{"formula": "Ba2O6PbSn", "sg": "P4/mmm, #123", "case": "(001) in-plane biaxial strain of -0.5%", "xc": "r²SCAN", "mean atomic volume [A^3/atom]": 14.9}
{"formula": "C4MoTa2V", "sg": "C2/m, #12", "case": "(001) in-plane biaxial strain of +1%", "xc": "GGA-PBE", "mean atomic volume [A^3/atom]": 10.6}
{"formula": "Co3Ni2Si10", "sg": "C2/m, #12", "case": "-1% uniaxial strain parallel to [001]", "xc": "GGA-PBE", "mean atomic volume [A^3/atom]": 13.0}
{"formula": "Cd4S3Se", "sg": "P3m1, #156", "case": "at 4 GPa", "xc": "GGA-PBE", "mean atomic volume [A^3/atom]": 25.2}
{"formula": "GeSi7", "sg": "Pmm2", "xc": "r²SCAN", "mean atomic volume [A^3/atom]": 20.4}
{"formula": "Mn2CoNiGe2", "sg": "P-6m2", "case": "-1% biaxial strain in the (0001) plane", "xc": "PET-OMat-S (machine-learned potential)", "mean atomic volume [A^3/atom]": 12.3}
{"formula": "PaBr4", "sg": "I41/amd", "measured": "volume 30.98 Å³/atom (diffraction)", "xc": "GGA-PBEsol", "mean atomic volume [A^3/atom]": 30.4}
{"formula": "rock-salt GaN", "sg": "Fm-3m", "measured": "GaN (P63mc): volume 11.52 Å³/atom (diffraction)", "xc": "DFT-LDA", "mean atomic volume [A^3/atom]": 9.1}
{"formula": "Pt2Mo-type Ni2V", "sg": "Immm, #71", "case": "(010) in-plane biaxial strain of -1.5%", "measured": "unstrained Ni2V (Immm): volume 11.57 Å³/atom (diffraction)", "xc": "MEAM (force field)", "remark": "doubtful: it relaxed to a cell whose proportions differ from the given one's by over 8%", "mean atomic volume [A^3/atom]": 11.8}
{"formula": "Hf2MoN4Nb", "sg": "P3m1, #156", "case": "(0001) in-plane biaxial strain of +1.6%", "xc": "PET-OMat-S (machine-learned potential)", "mean atomic volume [A^3/atom]": 11.6}
{"formula": "AgAuS", "sg": "Fddd, #70", "case": "(001) in-plane biaxial strain of +1.2%", "xc": "PET-OMat-S (machine-learned potential)", "mean atomic volume [A^3/atom]": 21.6}
{"formula": "MoS3SeTi", "sg": "P3m1, #156", "case": "-1% uniaxial strain parallel to [11-20]", "xc": "GFN1-xTB (tight binding)", "remark": "doubtful: it relaxed to a cell whose proportions differ from the given one's by over 8%", "mean atomic volume [A^3/atom]": 18.0}
{"formula": "ilmenite-type NaNbO3", "measured": "volume 12.83 Å³/atom (diffraction)", "xc": "GGA-PBEsol", "mean atomic volume [A^3/atom]": 12.8}
{"formula": "H6MgMnSn2", "sg": "Amm2, #38", "xc": "MACE-MPA-0 (machine-learned potential)", "mean atomic volume [A^3/atom]": 13.6}
{"formula": "Si2Sn", "sg": "P3m1, #156", "xc": "r²SCAN", "mean atomic volume [A^3/atom]": 24.5}
{"formula": "HgS2Zn", "sg": "P3m1, #156", "case": "at 6 GPa", "xc": "DFT-LDA", "mean atomic volume [A^3/atom]": 20.1}
{"formula": "GaInSe2", "sg": "R3m, #160", "xc": "r2SCAN+rVV10", "mean atomic volume [A^3/atom]": 26.9}
{"formula": "HfOs", "sg": "Pm-3m, #221", "case": "(111) in-plane biaxial strain of -1%", "measured": "unstrained HfOs (Pm-3m): volume 16.99 Å³/atom (diffraction)", "xc": "PW91", "mean atomic volume [A^3/atom]": 17.1}
{"formula": "O6Pb2TiZr", "sg": "Pmm2, #25", "xc": "GGA-PBE", "mean atomic volume [A^3/atom]": 14.3}
{"formula": "MoO6W", "sg": "P4mm, #99", "case": "-1.5% uniaxial strain parallel to [100]", "xc": "PET-MAD-S 1.6 (machine-learned potential)", "mean atomic volume [A^3/atom]": 14.0}
{"formula": "GaAlB2N4", "sg": "P3m1", "xc": "rev-vdW-DF2", "mean atomic volume [A^3/atom]": 8.4}
{"formula": "Ge3Si12Sn", "sg": "Cm, #8", "case": "(100) in-plane biaxial strain of +1.6%", "xc": "GGA-PBEsol", "mean atomic volume [A^3/atom]": 21.7}
{"formula": "MnO3Zr", "sg": "R3c, #161", "case": "(0001) in-plane biaxial strain of -2%", "xc": "MACE-MPA-0 (machine-learned potential)", "mean atomic volume [A^3/atom]": 12.8}
{"formula": "rhombohedral perovskite GeI3Rb", "case": "(10-10) in-plane biaxial strain of +3%", "measured": "unstrained GeI3Rb (Pm-3m): volume 43.07 Å³/atom (diffraction)", "xc": "GGA-PBEsol", "mean atomic volume [A^3/atom]": 40.9}